When famatinite Cu₃SbS₄ (I4̄2m) (+1% uniaxial deformation along [001]) is calculated with r²SCAN, the volume per atom is 19.4 A^3/atom. Experiment gives unstrained Cu3SbS4 (I-42m) a volume of 19.49 Å³/atom (diffraction).